Calculated properties

Compound	Symmetry	Case	Functional	Remark	Result	observed
ordered In<sub>0.25</sub>Ga<sub>0.25</sub>Al<sub>0.5</sub>N	Pm, #6	-	WC	-	electron effective mass 0.21 mₑ	-
PtSe	P4<sub>2</sub>/mmc, #131	constrained to the PtS lattice	HSEsol	-	computed band gap 1.3 eV	-
Ru	-	+1% biaxial strain in (0001), no Poisson relaxation	r²SCAN	-	density of states within about 0.2 eV of the Fermi energy 0.749 states/eV per atom; Fermi-surface average of v<sub>F</sub> 7.110 10⁵ m/s	-
FeAl	Pm-3m, #221	-	CHGNet 0.3.0 (machine-learned potential)	-	average volume per atom 12 Å3/atom	volume = 12.32 Å³/atom (diffraction)
NaAgClI	P4/mmm, #123	-	PET-MAD-S 1.6 (machine-learned potential)	-	lowest optical phonon frequency at Γ (imaginary shown as negative) -57.10 cm-1	-
FeNi<sub>21</sub>InSi<sub>6</sub>	F-43m, #216	-	PBE	-	magnetic moment per atom 0.1 Bohr magnetons per atom	-
pyrite-type PtSb2	Pa-3	-	r²SCAN	-	average volume per atom 23 Å3/atom	volume = 22.28 Å³/atom (diffraction)
hieratite (K<sub>2</sub>SiF<sub>6</sub>)	-	under biaxial strain of +1% in the (001) plane	r²SCAN	-	total energy per atom referenced to zero strain 0.363 meV per atom; direction-averaged in-plane stress σ<sub>ip</sub> (positive for tension) 0.389 GPa	-
Ni<sub>9</sub>Al<sub>2</sub>Ge	P4/mmm, #123	-	PBE	doubtful	density of states within about 0.4 eV of the Fermi energy 0.806 states/eV per atom	-
Pt<sub>3</sub>Ni<sub>2</sub>Ge<sub>2</sub>Si<sub>3</sub>	Cmmm, #65	-	r2SCAN+rVV10	-	density of states within about 0.2 eV of the Fermi energy 0.360 states/eV per atom	-
WMo<sub>2</sub>C<sub>3</sub>	P-6m2, #187	+2% axial strain along [1-100] at fixed cross-section	optB88-vdW	-	density of states within about 0.2 eV of the Fermi energy 0.207 states/eV per atom	-
Ge<sub>3</sub>Hf<sub>3</sub>N<sub>8</sub>	Imm2, #44	-	PBE	-	crystal density 8.394 g/cm^3; average nearest-neighbor distance 1.982 Å; a-axis length 6.002 Å; length of lattice vector b 6.275 Å; lattice parameter c 9.091 Å; mean radius of the first coordination shell around the hafnium site 2.149 Å	-
Bi<sub>2</sub>TaSbO<sub>8</sub>	Cmmm, #65	-	PBE	-	computed band gap 0.4 eV	-
Ga4TeSeS2	-	sheet	BLYP	doubtful	ionization potential 5.8 eV	-
CsCl-type RuSi	-	-	r²SCAN	doubtful	density of states within about 0.2 eV of the Fermi energy 0.119 states/eV per atom	-
Nb<sub>2</sub>V<sub>2</sub>CN<sub>3</sub>	Imm2, #44	uniaxial strain ε = +3% along [001]	r²SCAN	-	density of states within about 0.2 eV of the Fermi energy 0.498 states/eV per atom; total energy per atom referenced to zero strain 12.37 meV per atom; uniaxial stress σ (positive in tension) 13.39 GPa	-
FeZnO2	P-6m2	on the lattice of MnZnO2	vdW-DF-cx	-	computed band gap 0.0 eV	-
TaVO<sub>5</sub>	Pmm2, #25	-	PBEsol	-	computed minimum direct band gap 1.153 eV	-
Mg<sub>2</sub>PCl	R3m, #160	-	PBE+D3	without LO-TO splitting	highest-frequency Γ mode without LO–TO splitting 401 cm-1	-
ordered Hg<sub>0.25</sub>Cd<sub>0.75</sub>S<sub>0.75</sub>Se<sub>0.25</sub>	P3m1, #156	-	PET-OMat-S+D3(BJ) (machine-learned potential)	-	elastic modulus C<sub>44</sub> 13.55 GPa	-
Ga3P3H2	-	sheet	HSE06@PBE	-	computed band gap 2.2 eV	-
ordered PdSe<sub>1.5</sub>S<sub>0.5</sub>	P2<sub>1</sub>, #4	+1.5% biaxial strain in (001), no Poisson relaxation	optB88-vdW	-	density of states within about 0.4 eV of the Fermi energy 0.292 states/eV per atom	-
TaSiGe<sub>2</sub>	R3m, #160	-	PBEsol+SOC	doubtful: it includes the strain energy of another functional's geometry	formation energy from the elements 0.6 eV per atom	-
HfNbWC3	P3m1	on the lattice of TaNbWC3	r²SCAN	-	average nearest-neighbor distance 2.203 Å; mean distance between the hafnium site and the 6 closest atoms 2.256 Å	-